DFT results

| crystal | symmetry | system | lab value | functional | remark | result |
|---|---|---|---|---|---|---|
| SnHfO4 | P-421m | - | - | SevenNet-l3i5 (machine-learned potential) | - | volume 12.7 Å³/atom |
| Si2GeSn | P3m1 | +2.4% biaxial strain in the (10-10) plane, other dimensions held | - | GGA-PBE | - | density of states within about 0.2 eV of the Fermi level 0.031 states/eV per atom; energy relative to the unstrained cell 12.97 meV/atom; mean in-plane stress, positive in tension 3.377 GPa |
| PbTiN2 | R-3m | - | - | PET-OMat-S (machine-learned potential) | - | volume 13.3 Å³/atom |
| Pd2NiPtGe4 | Pm | -1.5% biaxial strain in the (100) plane | - | SevenNet-l3i5 (machine-learned potential) | - | energy relative to the unstrained cell 2.324 meV/atom; mean in-plane stress, positive in tension -1.533 GPa |
| Zn2SSe | P3m1 | - | - | r²SCAN | - | volume 21.1 Å³/atom |
| HfZrTiS6 | P3m1 | - | - | r2SCAN+rVV10 | - | density of states within about 0.2 eV of the Fermi level 0.291 states/eV per atom |
| layered LiCoO2 | R-3m | - | highest zone-centre phonon = 595 cm⁻¹ (rhombohedral layered, Raman spectroscopy) | GGA-PBE | without LO-TO splitting | highest zone-center phonon frequency 569 cm-1 |
| GaIn2BN4 | Pm | - | - | r²SCAN | - | computed smallest direct gap 0.870 eV |
| LuYO3 | P3m1 | on the lattice of LaYO3 | - | SevenNet-l3i5 (machine-learned potential) | - | lowest optical phonon at the zone centre (negative if imaginary) 50.48 cm⁻¹ |
| TiGe2 | Immm | - | - | PW91 | - | density of states within about 0.2 eV of the Fermi level 0.577 states/eV per atom; mean Fermi velocity 5.416 10⁵ m/s |
| W2SeTe3 | P-6m2 | P3m1 order with 0% unlike pairs | - | rev-vdW-DF2 | - | volume 24.2 Å³/atom |
| 2H-CuAlO2 | P63/mmc | -4.5% uniaxial strain along [0001] | unstrained CuAlO2 (P63/mmc): volume = 9.99 Å³/atom (diffraction) | CHGNet 0.3.0 (machine-learned potential) | - | volume 10.1 Å³/atom |
| rhombohedral BiFeO3 | - | at 10 GPa | BiFeO3 (rhombohedrally distorted perovskite, R3c) at ambient pressure: ordered moment = 4.11 μB (single crystal, for Fe) | HSE | - | computed smallest direct gap 3.378 eV; largest spin moment on one atom 3.869 μB |
| BaZnF4 | Cmc21 | +0.5% uniaxial strain along [100] | unstrained BaZnF4 (Cmc21): refractive index = 1.498 (single crystal, least principal value, along b axis (A21am setting)) | GGA-PBEsol | - | lowest optical phonon at the zone centre (negative if imaginary) 49.60 cm⁻¹; mean electronic relative permittivity 2.569; long-wavelength refractive index (mean over directions) 1.603 |
| Sn4S3Se | Cmmm | +1.5% biaxial strain in the (001) plane | - | MACE-MPA-0 (machine-learned potential) | - | energy relative to the unstrained cell 2.872 meV/atom; mean in-plane stress, positive in tension 1.185 GPa |
| Li6LaYAs4 | P2/m | - | - | SevenNet-0+D3(BJ) (machine-learned potential) | - | formation energy -1.07 eV/atom |